DFT results

TaTiMo2 [Cmm2] was studied in GGA-PBE, where its electronic density of states near the Fermi level (within about 0.2 eV) equals 1.088 states/eV per atom and its mean carrier speed at the Fermi energy equals 3.691 10⁵ m/s.
Sr2TiRuO6 [P4/mmm] (+2.4% biaxial strain in the (100) plane) was studied in GGA-PBEsol, where its electronic density of states near the Fermi level (within about 0.2 eV) equals 0.332 states/eV per atom, its spin polarization P close to the Fermi level equals 13.25 % and its max. atomic spin moment m_s equals 0.359 μB.
FePtNi6 [P4/mmm] was studied in optB88-vdW, where its electronic density of states near the Fermi level (within about 0.2 eV) equals 1.285 states/eV per atom, its spin polarization P close to the Fermi level equals -61.76 % and its max. atomic spin moment m_s equals 2.823 μB.
Experiment gives Mo (Im-3m) a shear modulus of 125.6 GPa (bcc, polycrystal, 293 K), a Young's modulus of 330 GPa (bcc), a C11 of 460 GPa (single crystal, 293 K, ultrasonic) and a C12 of 176 GPa (single crystal, 293 K, ultrasonic). Mo [Im-3m] was studied in rSCAN, where its electronic density of states near the Fermi level (within about 0.2 eV) equals 0.579 states/eV per atom, its mean carrier speed at the Fermi energy equals 8.237 10⁵ m/s, its Hill-averaged shear modulus G_H equals 123.1 GPa, its Young's modulus E in the Hill approximation equals 321.1 GPa, its C11 equals 488.9 GPa and its C12 equals 164.9 GPa.
Au3InSb [P2/m] (+3% uniaxial strain along [001]) was studied in GGA-PBEsol, where its electronic density of states near the Fermi level (within about 0.2 eV) equals 0.355 states/eV per atom and its σ_uniaxial (tensile > 0) equals 0.512 GPa.
Within r²SCAN, TiMoN2 [P63/mmc] (at 4 GPa) is found to have an electronic density of states near the Fermi level (within about 0.2 eV) of 0.591 states/eV per atom.
In experiments on MnPt3 (Pm-3m), the ordered moment is 3.6 μB (for Mn, 77 K, neutron diffraction with magnetization). Within r²SCAN, L12 MnPt3 [Pm-3m] is found to have an electronic density of states near the Fermi level (within about 0.2 eV) of 0.680 states/eV per atom, a mean carrier speed at the Fermi energy of 4.916 10⁵ m/s, a spin polarization P close to the Fermi level of 22.72 % and a max. atomic spin moment m_s of 4.005 μB.
Sr2NbTiO6 [P4/mmm] (+4.5% shear strain between [110] and [001]) was studied in LDA, where its electronic density of states near the Fermi level (within about 0.2 eV) equals 0.182 states/eV per atom, its energy difference ΔE with respect to the unstrained lattice equals 6.780 meV per atom and its τ equals 3.999 GPa.
Sr2ZrRuO6 [I4/m] was studied in r²SCAN, where its electronic density of states near the Fermi level (within about 0.2 eV) equals 0.256 states/eV per atom, its spin polarization P close to the Fermi level equals -100 % and its max. atomic spin moment m_s equals 1.459 μB.
Within GGA-PBE, SnReSe4 [P2/m] (remark: doubtful: the run may have ended in a false, metastable or unconverged electronic or spin state) is found to have an electronic density of states near the Fermi level (within about 0.2 eV) of 0.565 states/eV per atom, a spin polarization P close to the Fermi level of 24.84 % and a max. atomic spin moment m_s of 1.058 μB.
Within GGA-PBEsol, BiRuO3 [R3c] (+1.5% biaxial strain in the (0001) plane) is found to have an electronic density of states near the Fermi level (within about 0.2 eV) of 0.630 states/eV per atom, an energy difference ΔE with respect to the unstrained lattice of 5.965 meV per atom and an average in-plane stress (tensile positive) of 5.540 GPa.
Within LDA, Co2CrGa [Fm-3m] is found to have an electronic density of states near the Fermi level (within about 0.2 eV) of 1.034 states/eV per atom, a mean carrier speed at the Fermi energy of 1.247 10⁵ m/s, a spin polarization P close to the Fermi level of 95.13 % and a max. atomic spin moment m_s of 1.416 μB.